At the DFT-PBEsol level, C2NbSi [P63mc] shows an atomic volume of 12 Å³ per atom.

According to DFT-HSE06, the neutral N vacancy (V_N) in Ge3N4 (trigermanium tetranitride) [I-43d] (cell size N_atoms = 28) has a computed HOMO-LUMO gap of 0.000 eV and a maximum spin magnetic moment on a single atom of 0.048 Bohr magnetons.

According to DFT-r2SCAN, Ga-site Si (Si_Ga) (site 2 of 2) in Ga2NbO8Sb [Cm] (substitution level 1/8) has an a-axis lattice constant of 12.38 Å, a lattice parameter b of 3.821 Å, a unit cell dimension c of 6.586 Å, a mean distance between the dopant and its 6 nearest neighbours of 1.821 Å and a lattice volume change on a per-atom basis of -0.520 %.

At the DFT-r2SCAN level, the neutral O vacancy (V_O) (5-fold site) in Ba2CoO4 [Pnma] (cell size N_atoms = 28) (remark: not the ground state) shows a mean radial shift ⟨Δr⟩ of the defect's first neighbours (negative if inward) of 0.223 Å and a largest host-atom relaxation distance of 0.513 Å.

Experiment gives Sb2Se3 (orthorhombic, Pbnm setting, Pnma) an ionisation energy of 5.13 eV ((100) face, XPS valence band edge and secondary electron cut-off). According to r2SCAN+D3(BJ), a sheet of Sb2Se3 [Pnma] (1 layer) has an E_vac − E_VBM of 5.3 eV.

According to SCAN, Hg-site Al (Al_Hg) (next to 3 S and 1 Se) in Hg2S2Se3Zn3 [Cm] (substitution level 1/6) (remark: doubtful: it includes the strain energy of another functional's geometry) has an energy of substitution of -1.5 eV.

In the lab, Sb2S3 (Pnma) shows a volume of 24.25 Å³/atom (173 K, diffraction). According to PBEsol+D3, Sb2S3 (antimony(III) sulfide) [C2/m] has an atomic volume of 23 Å³ per atom.

According to DFT-PBEsol, the (001) surface of Mg2Ag [I4/mmm] (10.1 Å film) has a mean nearest-neighbor separation of 2.812 Å, a geometric slab thickness excluding atomic radii of 8.334 Å and a separation of the closest pair of atoms of 2.798 Å.

At the DFT-PBE level, the Ge3SSeTe (11-20) surface [P3m1] (t_film = 9.9 Å) shows an E_vac − E_VBM of 4.6 eV.

According to WC, the BCT-zinc monoxide (1 0 0) surface (t_film = 11.1 Å) (remark: doubtful: it includes the strain energy of another functional's geometry) has a surface formation energy of 0.7 J m⁻².

According to PET-OMAD-S (machine-learned potential), N6TaV5 [P-62m] has a formation energy per atom of -1.3 eV/atom.

Experiment gives Ag (Fm-3m) a work function of 4.52 eV. At the DFT-PBE level, the hcp metallic silver (0001) surface [P63/mmc] (t_film = 9.6 Å) shows a work function φ of 4.4 eV.

At the DFT-r2SCAN level, the MgZn2-type BaMg2 (10-10) surface (t_film = 17.0 Å) shows a DOS within ~0.2 eV of E_F of 0.856 states/eV per atom.

According to DFT-PBE, a neutral O vacancy (site 5 of 8) in SiO2 [P1] (24-atom cell) has a mean radial shift ⟨Δr⟩ of the defect's first neighbours (negative if inward) of -0.275 Å and a largest host-atom relaxation distance of 0.298 Å.

At the rev-vdW-DF2 level, an ultrathin sheet of 3R-niobium(IV) sulfide (layer number N = 1) shows a formation energy per atom of -1.1 eV/atom.

Experiment gives ScAlO3 (Pnma) a volume of 9.30 Å³/atom (diffraction). At the rigid-ion Morse (force field) level, ScAlO3 (scandium orthoaluminate) [C2/m] shows an atomic volume of 11 Å³ per atom.